According to DFT (LDA), Y$_{3}$InGa$_{3}$AlN$_{8}$ [Pm] has a calculated band gap of 1.18 eV. At the DFT-PBE level, a (001) film of NiCu (approximately 8 Å thick, {311} in cubic notation, with silver replacing the outermost copper) shows a calculated band gap of 0.00 eV. At the MACE-MPA-0 (machine-learned potential) level, In$_{2}$Ga$_{2}$AsSb$_{3}$ [Amm2] shows a θ$_{D}$ from elastic constants of 209.8 K. At the PET-MAD-S 1.6 (machine-learned potential) level, Sc$_{6}$AlIn$_{3}$N$_{10}$ [Pm] shows a formation energy per atom of -1.42 eV/atom. According to DFT-HSE06, HfSi7C8 [Pm] has a calculated max. energy gap near E$_{F}$ of 2.774 eV and a calculated energy of the lowest unoccupied state relative to the highest occupied state of 2.774 eV. At the DFT (LDA) level, YInSc$_{4}$Al$_{4}$N$_{10}$ [P$\bar{1}$] (remark: doubtful: it includes the strain energy of another functional's geometry) shows a formation energy referenced to the C2/m phases of YSc$_{2}$Al$_{2}$N$_{5}$ and InSc$_{2}$Al$_{2}$N$_{5}$ of -1.513 meV per atom. In the lab, YCo5 (P6/mmm) shows a volume of 13.88 Å³/atom (diffraction). At the DFT-PBEsol level, CaCu5-type YCo$_{5}$ shows a volume of 13.1 A^3/atom. At the PET-OMAD-S (machine-learned potential) level, Ca2InN [Cmcm] shows a formation energy per atom of -0.78 eV/atom.